Simulation summary

Ag$_2$InAlO$_4$ [P$\bar{3}$m1] by LAK → calculated bandgap 1.4 eV
Bi2SeS [R3m] by HSE06 → calculated bandgap 0.0 eV
TiRuCuSn [I$\bar{4}$m2] by HSE06 → calculated bandgap 0.0 eV
CdZn3SeTe3 [Amm2] by r2SCAN → calculated bandgap 0.7 eV
SiSbSe$_3$ [R$\bar{3}$] by DD-r2SCANH → calculated bandgap 1.1 eV
ordered Sn$_{0.5}$Ge$_{0.25}$Si$_{0.25}$ [P$\bar{4}$m2], pressure: 4 GPa by HSE06 → calculated bandgap 0.8 eV
Ca$_2$MgPAs [Cmc2$_1$], +2.4% biaxial (010) strain at constant perpendicular cell length by mTASK → calculated bandgap 2.7 eV
BaPd$_2$P$_4$ [I4/mmm] by HSE06 → calculated bandgap 0.0 eV
RbTaOI2Br2 [C2] by HSE06+D3(BJ) → calculated bandgap 1.9 eV
LaAlGe2 [P-3m1] by HSE06 → calculated bandgap 0.0 eV
K$_2$NaSb [F$\bar{4}$3m] by HSE06 → calculated bandgap 1.3 eV
FrInO$_2$ [I$\bar{4}$2d], +2% [100] uniaxial strain, lateral dimensions fixed by SCAN+rVV10 → calculated bandgap 2.1 eV
InCdGaF$_6$ [P312], +3.6% biaxial (0001) strain at constant perpendicular cell length by GW (G0W0 from HSE06) → calculated bandgap 6.3 eV
ScGa2AlN4 [I-4] by HSE06 → calculated bandgap 4.3 eV
Ti$_2$Ru$_3$Ni [R$\bar{3}$m] by optB88-vdW → calculated bandgap 0.0 eV
ordered AlP$_{0.5}$As$_{0.5}$ [P$\bar{4}$m2], pressure: 4 GPa by mBJ → calculated bandgap 1.9 eV
elpasolite cesium sodium indium chloride by PBEsol+D4 → calculated bandgap 3.1 eV; vs observed: optical gap 4.9 eV (powder, UV-vis absorption)
Ta$_3$Ru [Fm$\bar{3}$m], in the Ta$_3$Nb lattice by HSEsol → calculated bandgap 0.0 eV
Rb$_3$AuI$_4$ [Cmmm] by SOGGA11-X → calculated bandgap 4.8 eV
Ga$_3$Al$_3$P$_4$Sb$_2$ [Pmm2] by vdW-DF-C09 → calculated bandgap 0.8 eV
C [Fd-3m], +2.4% uniaxial strain along [111] by HSE06 → calculated bandgap 5.3 eV; vs observed: unstrained C (diamond II, Fd-3m): band gap 5.47 eV
CoNi$_2$Pd [R$\bar{3}$m] by rev-vdW-DF2 → calculated bandgap 0.0 eV
boron iodide [P6$_3$/m], pressure: 4 GPa by DD-RSH-CAM → calculated bandgap 3.7 eV
RbLiWO$_4$ [I$\bar{4}$], -1.2% axial strain in the [001] direction by HSE06 → calculated bandgap 6.4 eV